| Formula | Symmetry | System | Theory | Theoretical bandgap [eV] | observed |
|---|---|---|---|---|---|
| Ba3SrCu2Si4O14 | Cm | - | r²SCAN | 1.23 | - |
| rhombohedral GeRhTe3 | R-3, No. 148 | - | rMS-RPBEl | 0.42 | - |
| monoclinic Ba2Au6AgZn(010) slab | C2/m, No. 12 | 13.8 Å slab | HSE12s | 0.00 | - |
| AgGaS2O8 | C2/m | - | DD-RSH-CAM | 7.63 | - |
| monoclinic MnAsSe4 | C2/m, No. 12 | - | rVV10 | 0.00 | - |
| BiSeI | Pnma | (010) surface, 4.2 Å film | r2SCAN+D3(BJ) | 2.37 | bulk BiSeI (Pnma): band gap 1.31 eV (single crystal, optical measurement) |
| tetragonal IrPd2Zn5 | I4/mmm, No. 139 | - | r2SCAN+D3(BJ) | 0.00 | - |
| orthorhombic Ag3Sn(100) slab | - | 9.6 Å slab | WC | 0.00 | bulk Ag3Sn (Pmmn): band gap 0 eV (a metal, no gap) |
| Hf3ZrPt4Ga2Bi2 | C2 | - | HSE06 | 1.16 | - |
| Heusler TiNi2Sn | - | - | HSE12s+SOC | 0.00 | band gap 0 eV (Heusler, a metal, no gap) |
| Ti3TaNb | - | (110) thin film, around 10 Å in thickness, indices relative to the ordered structure's axes, outermost Nb exchanged for Sc | HSE06 | 0.00 | - |
| Ca4Cu3AgTe4F4 | I-42m | - | SOGGA11-X | 4.23 | - |
| orthorhombic BiInSe3(010) slab | Pnma, No. 62 | 8.2 Å slab | HSE06 | 2.19 | BiInSe3 (alloy, R-3m): band gap 0.85 eV (film, optical) |
| SrMgGa4 | P-6m2 | (11-20) surface, 6.6 Å film | HSE06 | 0.00 | - |
| rhombohedral ordered In0.25Ga0.75P0.75As0.25(11-20) slab | R3m, No. 160 | 5.9 Å slab | HSE06 | 1.07 | - |
| monoclinic ordered PbSnMg0.5Cd0.5Se3 | C2, No. 5 | - | r²SCAN | 0.45 | - |
| monoclinic Zr2PtGe(010) slab | P2_1/m, No. 11 | 7.8 Å slab | HSE06 | 0.00 | - |
| tetragonal Ti5Ni3(110) slab | P4/mmm, No. 123 | 6.3 Å slab | HSE06 | 0.00 | - |
| rhombohedral CaLa2P | R-3m, No. 166 | - | HISS+SOC | 0.00 | - |
| RhAuIn4 | P4/mmm | (101) surface, 11.1 Å film | HSE06 | 0.00 | - |
| monoclinic SrIrRh2In4 | C2/m, No. 12 | - | PBEsol | 0.00 | - |
| tetragonal Zr2FeSi2(100) slab | P4/mbm, No. 127 | 6.1 Å slab | HSE06 | 0.00 | - |
| Hg2Zn3S4Te | Cm | - | HSE06 | 0.41 | - |
| Ir5Rh4 | I4/mmm | (100) surface, 8.1 Å film | HISS | 0.00 | - |